DFT results

- C54 TiSi2 [No. 70]: DFT-r2SCAN elastic shear modulus 122 GPa, E 288 GPa; vs observed: shear modulus = 116.9 GPa (single crystal, Hill average of Nakamura's measured elastic constants), Young's modulus = 265 GPa
- AuTa3O8 [Ibam]: DFT-r2SCAN elastic shear modulus 63 GPa, E 173 GPa
- orthorhombic indium gallium aluminum antimonide InGaAlSb3 [No. 44]: r2SCAN+rVV10 elastic shear modulus 29 GPa, E 73 GPa
- trigonal Mg2SiO4 [No. 164]: DFT-r2SCAN elastic shear modulus 74 GPa, E 186 GPa; vs observed: Mg2SiO4 (forsterite, Pnma): shear modulus = 81.6 GPa; Mg2SiO4 (orthorhombic, Pnma): Young's modulus = 201 GPa (293 K, polycrystal average from single-crystal data)
- hexagonal Nd-Fe-Co compound NdFe4Co [No. 187]: DFT-r2SCAN elastic shear modulus 62 GPa, E 159 GPa
- 1T-CoTe2: r2SCAN+rVV10 elastic shear modulus 25 GPa, E 65 GPa
- orthorhombic magnesium scandium chromium sulfide MgScCrS4 [No. 74]: DFT-r2SCAN elastic shear modulus 31 GPa, E 82 GPa
- tetragonal Sr2GeO4 [No. 139]: DFT-r2SCAN elastic shear modulus 81 GPa, E 201 GPa
- monoclinic lanthanum tin fluoride LaSnF7 [No. 14]: DFT-r2SCAN elastic shear modulus 25 GPa, E 61 GPa
- tetragonal Ti-Ta-In compound Ti2Ta2In [No. 139]: DFT-r2SCAN elastic shear modulus 69 GPa, E 177 GPa
- monoclinic strontium vanadium oxide SrV2O6 [No. 15]: r2SCAN+U elastic shear modulus 11 GPa, E 29 GPa
- GaGeSb [P-3m1]: r2SCAN+rVV10 elastic shear modulus 36 GPa, E 90 GPa
- orthorhombic titanium tin oxide TiSn3O8 [No. 65]: DFT-r2SCAN elastic shear modulus 103 GPa, E 266 GPa
- Co2Si3 [P63/mmc]: DFT-r2SCAN elastic shear modulus 71 GPa, E 189 GPa
- tetragonal strontium calcium germanide Sr4CaGe3 [No. 140]: DFT-r2SCAN elastic shear modulus 25 GPa, E 61 GPa
- BaTiTeO6 [P312]: DFT-r2SCAN elastic shear modulus 41 GPa, E 108 GPa
- orthorhombic calcium platinum germanide CaPtGe [No. 62]: DFT-r2SCAN elastic shear modulus 40 GPa, E 105 GPa
- hexagonal tungsten nitride W2N [No. 194]: DFT-r2SCAN elastic shear modulus 141 GPa, E 376 GPa; vs observed: W2N (fcc, Fm-3m): Young's modulus = 295 GPa (film, 298 K, nanoindentation)
- Co(VO)2(PO4)2 [P21/c]: r2SCAN+U elastic shear modulus 57 GPa, E 146 GPa
- orthorhombic ZnAlON [No. 29]: DFT-r2SCAN elastic shear modulus 82 GPa, E 213 GPa
- rhombohedral GeSb2Se4 [No. 160]: r2SCAN+rVV10 elastic shear modulus 23 GPa, E 57 GPa
- TaNiAl [Amm2]: DFT-r2SCAN elastic shear modulus 115 GPa, E 287 GPa
- Nowotny–Juza LiZnAs: r2SCAN+rVV10 elastic shear modulus 48 GPa, E 115 GPa
- orthorhombic holmium rhodium germanide HoRhGe [No. 62]: DFT-r2SCAN elastic shear modulus 61 GPa, E 158 GPa
- hexagonal Sc-Cu-Ga compound ScCu3Ga2 [No. 194]: DFT-r2SCAN elastic shear modulus 55 GPa, E 143 GPa
- orthorhombic barium lutetium oxide Ba2Lu2O5 [No. 46]: DFT-r2SCAN elastic shear modulus 47 GPa, E 122 GPa
- orthorhombic calcium indium nitride Ca2InN [No. 63]: r2SCAN+rVV10 elastic shear modulus 36 GPa, E 86 GPa
- orthorhombic Lu-Pt-Ga compound Lu3Pt2Ga9 [No. 71]: DFT-r2SCAN elastic shear modulus 57 GPa, E 144 GPa
- La4Ti5Si4O22 [C2/m]: DFT-r2SCAN elastic shear modulus 77 GPa, E 199 GPa
- tetragonal titanium niobium oxide Ti2NbO6 [No. 136]: r2SCAN+rVV10 elastic shear modulus 105 GPa, E 275 GPa
- cubic Pd-Al compound Pd4Al [No. 198]: DFT-r2SCAN elastic shear modulus 45 GPa, E 124 GPa
- rhombohedral ScSb3Te6 [No. 166]: r2SCAN+rVV10 elastic shear modulus 19 GPa, E 47 GPa